First-principles data

* RaBaPo2Te2 [C2]: r2SCAN+rVV10 density 6.92 g/cm³, cohesive energy 3.58 eV/atom
* CoHf4Re3 [Im-3m]: r²SCAN density 16.22 g/cm³, energy above competing phases 46 meV/atom, cohesive energy 6.95 eV/atom, states at Fermi level 0.68 per eV per atom
* B4Ni5Ta6 [Immm]: GGA-PBE computed band gap 0.0 eV
* cubic Laves phase LaPt2: r²SCAN volume 20 Å³ per atom [lab value: volume = 19.58 Å³/atom (diffraction)]
* FLiO4V4 [P21/m]: r2SCAN+rVV10 net magnetic moment 0.0 μB per atom
* KCuZnTe2 [Cccm]: GGA-PBE formation energy -0.5 eV per atom
* B2BeTi [Cmcm]: r²SCAN net magnetic moment 0.0 μB per atom
* Li2LuBiI6 [P21/m]: r2SCAN+D4 formation energy -1.2 eV per atom
* LuBiO4 [P-1]: r²SCAN density 9.45 g/cm³, cohesive energy 5.17 eV/atom
* Cs3Cu3Sb2 [R-3m]: r²SCAN volume 35 Å³ per atom
* Br6SnTh [P-6]: r2SCAN+rVV10 volume 30 Å³ per atom
* Cs4Mo2O7(O2) [Cm]: r2SCAN+U formation energy -2.0 eV per atom
* Ta3Re [Pm-3n]: r²SCAN density 17.56 g/cm³, cohesive energy 8.08 eV/atom, states at Fermi level 0.752 per eV per atom
* rhombohedral B4C: r2SCAN+rVV10 density 2.49 g/cm³, cohesive energy 6.63 eV/atom [lab value: density = 2.52 g/cm³ (pore-free), cohesive energy = 3020 kJ/mol]
* B2SiTi2 [P63/mmc]: r²SCAN volume 11 Å³ per atom
* BiCsHf2O6 [Pmn21]: r²SCAN net magnetic moment 0.0 μB per atom
* CeNSi2Ta2 [P4/mmm]: GGA-PBE computed band gap 0.0 eV
* LiP3Zn4 [I-4m2]: r2SCAN+rVV10 density 4.16 g/cm³, energy above competing phases 80 meV/atom, cohesive energy 2.70 eV/atom
* MgMnCo4 [F-43m]: r²SCAN largest atomic moment 3.81 μB, magnetisation 1.64 T, size of the spin polarisation at Fermi level 58 %, lead of parallel spins over the best other order 155 meV per magnetic atom
* BeSiTi [P-6m2]: r²SCAN formation energy -0.5 eV per atom
* B3NaO5 [Cc]: r²SCAN volume 11 Å³ per atom [lab value: B3NaO5 (P21/c): volume = 11.12 Å³/atom (diffraction)]
* BaBePd4 [Cmcm]: the learned potential PET-MAD, at its own relaxed structure and not DFT's volume in a learned potential, at its own relaxed structure 17.35 Å³ per atom, formation energy in a learned potential, at its own relaxed structures -0.451 eV per atom, energy above rivals in a learned potential, at its own relaxed structures 133 meV per atom
* F4Np [Pm-3m]: r²SCAN volume 17 Å³ per atom
* AlP4ScSr3 [C2]: r²SCAN formation energy -1.3 eV per atom